Calculated properties

At the r2SCANh level, β-MnO2 (P42/mnm) shows a V/N of 9.1 Å³/atom. As measured, it has a volume of 9.26 Å³/atom (diffraction).
According to DFT (r2SCAN), barium cobalt tantalum selenide (Ba2CoTaSe6) (#164) has a V/N of 25.7 Å³/atom.